DFT results

ordered Mg₀.₈Zn₀.₂S (space group I4̄m2) was studied in PET-OMat-S (machine-learned potential) (remark: without LO-TO splitting), where its highest zone-center phonon frequency equals 411 cm⁻¹.
Zr₂Te₃SeCl₄ (space group Cm) (+1.5% shear strain between [100] and [010]) was studied in PBEsol (remark: doubtful: it relaxed to a cell whose proportions differ from the given one's by over 8%; without LO-TO splitting), where its highest zone-center phonon frequency equals 279 cm⁻¹.
Within r²SCAN, Ra₂LaPO₆ (space group Fm3̄m) (remark: without LO-TO splitting) is found to have a highest zone-center phonon frequency of 730 cm⁻¹.
Within PBEsol, SrCO₃ (space group R3m) (+1% uniaxial strain along [1-100]) (remark: without LO-TO splitting) is found to have a highest zone-center phonon frequency of 1426 cm⁻¹. As measured, unstrained SrCO3 (Pnma) has a highest zone-centre phonon of 1546 cm⁻¹ (298 K, Raman spectroscopy).
ordered Ca₄Sn₀.₅Ge₀.₅P (space group I4/mmm) (at 2 GPa) was studied in HSE06 (remark: without LO-TO splitting), where its highest zone-center phonon frequency equals 235 cm⁻¹.
BaNiSi₂ (space group R3m) was studied in SevenNet-0 (machine-learned potential) (remark: without LO-TO splitting), where its highest zone-center phonon frequency equals 298 cm⁻¹.
Within MACE-MPA-0 (machine-learned potential), ordered Cd₀.₂Zn₀.₈S₀.₆Te₀.₄ (space group R3m) (at 2 GPa) (remark: without LO-TO splitting) is found to have a highest zone-center phonon frequency of 306 cm⁻¹.
Within PBEsol, Ba₂PdCuAl₆ (space group R3̄m) (remark: without LO-TO splitting) is found to have a highest zone-center phonon frequency of 443 cm⁻¹.
Within PET-OMat-S (machine-learned potential), ordered Rb₀.₅K₀.₅CaP (space group P4mm) (remark: without LO-TO splitting) is found to have a highest zone-center phonon frequency of 240 cm⁻¹.
Within GFN1-xTB (tight binding), ordered Al₀.₅Ga₀.₅P₀.₂₅As₀.₇₅ (space group Pmm2) (remark: without LO-TO splitting) is found to have a highest zone-center phonon frequency of 380 cm⁻¹.
Within PBEsol, Mg₂AgAlSe₄ (space group I4̄2m) (remark: without LO-TO splitting) is found to have a highest zone-center phonon frequency of 350 cm⁻¹.
Within PBEsol, ordered Ga₀.₇₅Al₀.₂₅N (space group R3m) (+1.6% uniaxial strain along [11-20]) (remark: without LO-TO splitting) is found to have a highest zone-center phonon frequency of 759 cm⁻¹.
Within HSE06, SrAuZnSi₂ (space group I4̄m2) (remark: without LO-TO splitting) is found to have a highest zone-center phonon frequency of 404 cm⁻¹.
MoCo₂ (space group Immm) (+3% biaxial strain in the (001) plane, other dimensions held) was studied in PET-OMat-S (machine-learned potential) (remark: without LO-TO splitting), where its highest zone-center phonon frequency equals 203 cm⁻¹.
Within MACE-MPA-0 (machine-learned potential), Mg₂ZrPt₃ (space group P4/mmm) (remark: without LO-TO splitting) is found to have a highest zone-center phonon frequency of 289 cm⁻¹.
Within r2SCAN+rVV10, Mo2SnS2Se4 (space group P3m1) (remark: without LO-TO splitting) is found to have a highest zone-center phonon frequency of 388 cm⁻¹.
Within PBEsol+D3(BJ), BeS (space group P3̄m1) (-3% biaxial strain in the (0001) plane) (remark: without LO-TO splitting) is found to have a highest zone-center phonon frequency of 666 cm⁻¹.
Cu3O (space group P-31m) (at 12 GPa) was studied in PBEsol (remark: without LO-TO splitting), where its highest zone-center phonon frequency equals 482 cm⁻¹.
ordered Ga₀.₆₂₅Al₀.₃₇₅N (space group P3m1) was studied in r²SCAN (remark: without LO-TO splitting), where its highest zone-center phonon frequency equals 847 cm⁻¹.
Within PET-OMat-S (machine-learned potential), YBaCuFeO₅ (space group P4mm) (remark: not the ground state; without LO-TO splitting) is found to have a highest zone-center phonon frequency of 599 cm⁻¹. When YBaCuFeO5 (alloy, P4/mmm) is measured, the highest zone-centre phonon is 675 cm⁻¹ (300 K, Raman).
Y₂AgSn (space group Amm2) was studied in MACE-MPA-0 (machine-learned potential) (remark: without LO-TO splitting), where its highest zone-center phonon frequency equals 145 cm⁻¹.
Within SevenNet-0 (machine-learned potential), antiperovskite Gd₃AlC (-1.2% biaxial strain in the (001) plane) (remark: without LO-TO splitting) is found to have a highest zone-center phonon frequency of 419 cm⁻¹.
MgPtPdAl (space group F4̄3m) was studied in HSEsol (remark: without LO-TO splitting), where its highest zone-center phonon frequency equals 322 cm⁻¹.
SrO2 (space group C2/c) (at 5 GPa) was studied in PBEsol (remark: without LO-TO splitting), where its highest zone-center phonon frequency equals 959 cm⁻¹. When SrO2 (I4/mmm) at ambient pressure is measured, the highest zone-centre phonon is 865 cm⁻¹ (powder, Raman).